Simulation summary

| Compound | Space group | Theory | Remark | Formation energy [eV per atom] | expt. |
|---|---|---|---|---|---|
| TiHfTe<sub>4</sub> | P-3m1 | rev-vdW-DF2 | - | -0.8 | - |
| lutetium niobate | I4<sub>1</sub>/amd | GGA-PBEsol | - | -3.2 | - |
| SnWNb<sub>2</sub>Se<sub>8</sub> | Imm2 | DFT-LDA | - | -0.5 | - |
| PtSi | P63mc | GGA-PBE | - | -0.4 | PtSi (Pnma): formation enthalpy = -120 kJ/mol (298.15 K) |
| NaLaZr2O6 | Fm-3m | GGA-PBEsol | - | -3.1 | - |
| titanium aluminide | Cmmm | PET-OMAD-S (machine-learned potential) | - | -0.4 | TiAl (P4/mmm): formation enthalpy = -74.5 kJ/mol |
| PbGe<sub>3</sub> | P3m1 | GGA-PBE | - | 0.2 | - |
| half-Heusler MgCuSb | F-43m | GGA-PBE | - | -0.3 | - |
| W<sub>4</sub>Se<sub>5</sub>Te<sub>3</sub> | P3m1 | DFT-LDA | doubtful: it includes the strain energy of another functional's geometry | -0.1 | - |
| ZrHfS<sub>2</sub>Se<sub>2</sub> | C2 | PET-OMat-S (machine-learned potential) | - | -1.1 | - |
| cementite (Fe3C) | Pnma | GGA-PBEsol | - | 0.0 | formation enthalpy = 25.1 kJ/mol (298 K) |
| willemite-II silicon nitride | I-43d | WC | doubtful: it includes the strain energy of another functional's geometry | -1.1 | Si3N4 (β, P63): formation enthalpy = -852 kJ/mol |
| Ge<sub>3</sub>Si<sub>7</sub> | R3m | PET-OMAD-S (machine-learned potential) | - | 0.0 | - |
| Ru<sub>3</sub>CoGeSi<sub>3</sub> | Pm | r²SCAN | doubtful: it includes the strain energy of another functional's geometry | -0.4 | - |
| cubic magnesium stannide | - | r²SCAN | - | -0.3 | formation enthalpy = -76.57 kJ/mol, or -0.2645 eV/atom |
| chromium nitride | P6<sub>3</sub>/mmc | r²SCAN | doubtful: it includes the strain energy of another functional's geometry | -0.5 | CrN (Fm-3m): formation enthalpy = -117 kJ/mol (298 K) |